PET-MAD-S 1.6 (machine-learned potential) run on Hf2Ga [I4/mcm] finished: volume = 20 Å³ per atom; vs measured: volume 19.74 Å³/atom (diffraction)